First-principles data

C11H16N3O8P (P-1) by r²SCAN+rVV10 -> volume per atom 9.3 Å³/atom
ZrPdGa2 (Cmcm) by r²SCAN -> volume per atom 16.7 Å³/atom
K2TeBr4 (I4/mmm) by r²SCAN+rVV10 -> volume per atom 34.4 Å³/atom
C16H12F5NO2 (P21) by r²SCAN+rVV10 -> volume per atom 9.7 Å³/atom
PaU2S6 (Immm) by r²SCAN -> volume per atom 23.2 Å³/atom
NH4PH2S2 (Cmme) by r²SCAN+rVV10 -> volume per atom 12.2 Å³/atom
La5Sn2Sb (I4/mcm) by r²SCAN -> volume per atom 33.5 Å³/atom
KGa(SeO3)2 (Pnma) by r²SCAN -> volume per atom 14.7 Å³/atom [lab value: volume 14.53 Å³/atom (173 K, diffraction)]
TiO(SO4)·H2O (P212121) by r²SCAN -> volume per atom 10.8 Å³/atom
Nb2Ir2InBi (I-42d) by r²SCAN -> volume per atom 20.5 Å³/atom
Sc2MnZn3 (P63/mmc) by r²SCAN -> volume per atom 16.8 Å³/atom
Sc4In2CN (P-3m1) by r²SCAN -> volume per atom 17.8 Å³/atom
Sr6ZnTc2O12 (C2/m) by r²SCAN -> volume per atom 13.9 Å³/atom
TlFeScCl6 (C2) by r²SCAN+U+rVV10 -> volume per atom 27.8 Å³/atom
CsAgBiBr5 (C2/c) by r²SCAN+rVV10 -> volume per atom 36.8 Å³/atom
Sc3AuN (Imma) by r²SCAN -> volume per atom 16.8 Å³/atom
La2Rh7P4 (Pmn21) by r²SCAN -> volume per atom 16.1 Å³/atom
Ba2AuSi3 (Fddd) by r²SCAN -> volume per atom 26.2 Å³/atom
C4H9NaO7 (P-1) by r²SCAN+rVV10 -> volume per atom 9.0 Å³/atom [lab value: volume 9.51 Å³/atom (25 K, diffraction)]
KNb8O14 (Pbam) by r²SCAN -> volume per atom 12.3 Å³/atom
Sr2Ir3PtGa4 (P-4m2) by r²SCAN -> volume per atom 19.1 Å³/atom
SnW3(PO4)6 (P1) by r²SCAN+U -> volume per atom 13.9 Å³/atom
TlBiGeS4 (P21/c) by r²SCAN+rVV10 -> volume per atom 25.5 Å³/atom
Ca2CuNiN2 (Pmmm) by r²SCAN -> volume per atom 14.9 Å³/atom